1. Ti$_2$Cs$_2$Te$_3$Se in No. 1: GGA-PBEsol shear modulus (Hill average) 6.01 GPa, Young's modulus (Hill average) 15.63 GPa, highest zone-centre vibration of the computed cell 328.1 cm⁻¹, largest spin moment on one atom 0.818 μB, energy of mixing from CsTiTe2 and CsTiSe2 in the C2/c structure 3.234 meV/atom, Poisson's ratio (Hill average) 0.300
2. Ga2PBi in I-42d, (110) surface, 6.2 Å film: r2SCAN meta-GGA surface energy 0.61 J/m2
3. Al$_5$NiIrRu$_3$ in No. 99: r2SCAN-L density of states within about 0.4 eV of the Fermi level 0.494 states/eV per atom
4. AuMoZr$_2$(110) in No. 123, 9.6 Å film: optB88-vdW (remark: doubtful: it includes the strain energy of another functional's geometry) surface energy 1.89 J/m2
5. wolframite-type magnesium wolframate in No. 13, Cu substitutional on Mg, 1 in 4: HSE06 hybrid DFT (remark: doubtful) calculated widest gap near the Fermi level 3.136 eV; vs measured: undoped MgWO4 (P2/c): band gap 4.95 eV (77 K, excitation threshold of thermally stimulated luminescence)
6. B2 rhodium aluminide in No. 221, Co substitutional on Rh, 1 in 16: AM05 (remark: doubtful: it includes the strain energy of another functional's geometry) substitution energy 1.05 eV
7. PbZrF$_6$ (lead hexafluorozirconate) in No. 67, (110) face, 6.2 Å film: r2SCAN+rVV10 ionization energy 8.55 eV
8. PtMo(101) in No. 123, 9.0 Å film: r2SCAN+SOC work function 5.05 eV
9. AuRbF$_6$ in No. 148: GGA-PBEsol calculated widest gap near the Fermi level 2.108 eV, calculated gap between filled and empty levels 2.108 eV
10. marcasite-type osmium ditelluride(010), 9.6 Å film: r2SCAN meta-GGA calculated band gap 0.00 eV
11. ZnMn$_2$C(11$\bar{2}$0) in No. 166, 7.0 Å film: HSE06 hybrid DFT (remark: doubtful: it includes the strain energy of another functional's geometry) surface energy 1.90 J/m2
12. Pd$_3$PtW$_2$, (110) film, about 9 Å thick (on the ordered crystal's own axes), with Ag for the outermost Pd: HSE06 hybrid DFT calculated band gap 0.00 eV